LDA gives BaAgZn2 (Fm-3m) (on the lattice of BaMgZn2) a mean density of states in a window of roughly ±0.2 eV centred on EF of 0.890 states/eV per atom and a Fermi-surface average of vF of 4.161 10⁵ m/s.
optB88-vdW predicts that MoPt2 (Immm, #71) has a mean density of states in a window of roughly ±0.2 eV centred on EF of 0.658 states/eV per atom and a Fermi-surface average of vF of 5.023 10⁵ m/s.
HSE06+D3(BJ) predicts that Au2AsPSe8 (P1) has a polycrystalline shear modulus in the Voigt-Reuss-Hill approximation of 10.24 GPa, an aggregate Young's modulus Y (VRH) of 26.22 GPa, a maximum zone-centre phonon frequency ω_max of the modelled cell of 486.4 cm⁻¹, a ΔE_mix vs. P-1 AuPSe4 and P-1 AuAsSe4 of 0.131 meV/atom and a polycrystalline Poisson's ratio ν (Hill average) of 0.280.
HSE06 predicts that Ag2ZnSnS4 (Pc) (+1.5% biaxial strain in the (001) plane) has a frequency of the lowest Γ-point optical mode (negative values denote imaginary frequencies) of 38.87 cm⁻¹.
PET-OMAD-S (machine-learned potential) gives CuHg2GaSe4 (I-42m, #121) a formation enthalpy of -0.32 eV per atom.
GAM predicts that ordered HgS0.5Te0.5 (P3m1, #156) (remark: without LO-TO splitting) has a highest optical phonon frequency at Γ of 230 cm⁻¹.
PBEsol+U predicts that ScSbNi2O6 (R3, #146) (remark: not the ground state) has a net magnetization of 0.40 μ_B/atom.
PBEsol gives MgHfO3 (R3c) (remark: without LO-TO splitting) a highest optical phonon frequency at Γ of 749 cm⁻¹.
SCAN gives AlB3SbAs3 (Pm, #6) a calculated electronic band gap of 0.77 eV.
HSE06 gives La3SbBi2 (P-3m1, #164) a bulk modulus of 53 GPa.
HISS gives Sr3VAsO8 (R3m, #160) a calculated electronic band gap of 6.60 eV.
vdW-DF2 predicts that MgLiVO4 (Cmcm, #63) (at 2.5 gigapascals) has a volume of 11.0 Å³/atom. In experiments on MgLiVO4 (Cmcm) at ambient pressure, the volume is 10.80 Å³/atom (293 K, diffraction).
HSE12 gives ScZrRh6 (P4/mmm, #123) a mean density of states in a window of roughly ±0.2 eV centred on EF of 0.579 states/eV per atom.
HSE06 gives TaWPd6 (Cmmm, #65) a longitudinal wave speed cL in a polycrystal of 5.165 km s⁻¹, a S-wave velocity of the polycrystalline material of 2.641 km s⁻¹ and an elastic-constant Debye temperature TD of 358.3 K.
r²SCAN+rVV10 predicts that LaPtNiSi (R3m) has a mean density of states in a window of roughly ±0.2 eV centred on EF of 0.452 states/eV per atom and a Fermi-surface average of vF of 5.756 10⁵ m/s.
PBEsol gives Ba2AuIn3 (Cm, #8) a frequency of the lowest Γ-point optical mode (negative values denote imaginary frequencies) of 42.99 cm⁻¹.
rSCAN gives Li2NaInCl6 (R3, #146) (with the lattice vectors of Li2AgInCl6) a calculated min. direct gap of 4.364 eV.
PET-OMAD-S+D3(BJ) (machine-learned potential) gives ZnIn2SnN4 (I-4, #82) a polycrystalline shear modulus in the Voigt-Reuss-Hill approximation of 55.67 GPa, an aggregate Young's modulus Y (VRH) of 147.8 GPa, a single-crystal elastic constant C11 of 185.6 GPa, a single-crystal elastic constant C12 of 124.2 GPa, a single-crystal elastic constant C13 of 121.5 GPa and a single-crystal elastic constant C33 of 182.6 GPa.
TM predicts that ZnInF6 (R-3, #148) (strained +5.4% in shear between [0001] and [1-100]) has a mean density of states in a window of roughly ±0.2 eV centred on EF of 0.925 states/eV per atom.
SCAN+rVV10 predicts that PdRh2 (Immm) has a mean density of states in a window of roughly ±0.2 eV centred on EF of 1.631 states/eV per atom and a Fermi-surface average of vF of 3.357 10⁵ m/s.
PBEsol gives Sc6BiSbPS3 (C2) a volume of 19.9 Å³/atom.
vdW-DF3-opt1 gives Sc2AgGa3 (Pmm2) (at 16 GPa) a mean density of states in a window of roughly ±0.2 eV centred on EF of 0.539 states/eV per atom.
OFR2 gives Hf2WC3 (P-3m1) a mean density of states in a window of roughly ±0.2 eV centred on EF of 0.231 states/eV per atom.
LDA predicts that Ga2AsSb (R-3m) (on the lattice of Al2AsSb) has a mean density of states in a window of roughly ±0.2 eV centred on EF of 0.441 states/eV per atom and a Fermi-surface average of vF of 9.942 10⁵ m/s.